Mo2Ge (space group P-31m) was studied in DFT-r2SCAN, where its a-axis length equals 5.799 angstrom, its lattice parameter c equals 5.739 angstrom, its calculated density equals 7.883 g/cm³, its average nearest-neighbor distance equals 2.403 angstrom and its Ge–neighbour distance averaged over the 6 closest atoms equals 2.557 angstrom.

Within DFT-HSE06, CdHg2ZnTe4 (space group P-4m2) (-2% biaxial strain in the (110) plane) is found to have an a-axis length of 4.574 angstrom, a lattice parameter c of 12.68 angstrom, a calculated density of 6.825 g/cm³, an average nearest-neighbor distance of 2.766 angstrom, a minimum first-shell coordination distance d_min of Zn of 2.684 angstrom and a d_max from Zn to its first coordination shell of 2.684 angstrom.

Within DFT-r2SCAN, Sr2LuWO6 (space group C2/m) is found to have an a-axis length of 9.939 angstrom, a cell parameter along the b axis of 5.764 angstrom, a lattice parameter c of 5.810 angstrom, a calculated density of 7.700 g/cm³, an average nearest-neighbor distance of 2.099 angstrom and a conventional unit cell angle β of 125.3 °.

ZrSi2 (space group Cmcm) (-3% biaxial strain in the (001) plane) was studied in DFT-r2SCAN, where its a-axis length equals 3.578 angstrom, its cell parameter along the b axis equals 14.42 angstrom, its lattice parameter c equals 3.727 angstrom, its calculated density equals 5.093 g/cm³, its average nearest-neighbor distance equals 2.558 angstrom and its minimum first-shell coordination distance d_min of Zr equals 2.691 angstrom. Experiment gives ZrSi2 (Cmcm) a = 3.697, b = 14.74, c = 3.666 Å (powder, Debye-Scherrer X-ray diffraction, on the paper's own axes). Experiment gives unstrained ZrSi2 (orthorhombic, Cmcm) a density of 4880 kg/m³.

Within DFT-HSE06, tetragonal platinous sulfide is found to have an a-axis length of 3.507 angstrom, a lattice parameter c of 6.058 angstrom, a calculated density of 10.12 g/cm³, an average nearest-neighbor distance of 2.317 angstrom, a minimum first-shell coordination distance d_min of Pt of 2.317 angstrom and a d_max from Pt to its first coordination shell of 2.317 angstrom. Experimentally, it has a = 3.47, c = 6.11 Å (cooperite, tetragonal) and a density of 10.04 g/cm³ (cooperite, tetragonal).

Within DFT-r2SCAN, GaAlN2 (space group R3m) (-1% biaxial strain in the (10-10) plane) is found to have an a-axis length of 3.142 angstrom, a lattice parameter c of 30.43 angstrom, a calculated density of 4.816 g/cm³, an average nearest-neighbor distance of 1.896 angstrom, a minimum first-shell coordination distance d_min of N of 1.871 angstrom and a d_max from N to its first coordination shell of 1.945 angstrom.

GaAlBAs3 (space group P3m1) (-3% biaxial strain in the (0001) plane) was studied in DFT-r2SCAN, where its a-axis length equals 3.694 angstrom, its lattice parameter c equals 9.580 angstrom, its calculated density equals 4.874 g/cm³, its average nearest-neighbor distance equals 2.241 angstrom, its minimum first-shell coordination distance d_min of As equals 2.080 angstrom and its d_max from As to its first coordination shell equals 2.437 angstrom.

Within DFT-r2SCAN, Cd4Hg2STe5 (space group P3m1) (-2% biaxial strain in the (0001) plane) is found to have an a-axis length of 4.479 angstrom, a lattice parameter c of 22.71 angstrom, a calculated density of 6.401 g/cm³, an average nearest-neighbor distance of 2.747 angstrom, a minimum first-shell coordination distance d_min of S of 2.535 angstrom and a d_max from S to its first coordination shell of 2.671 angstrom.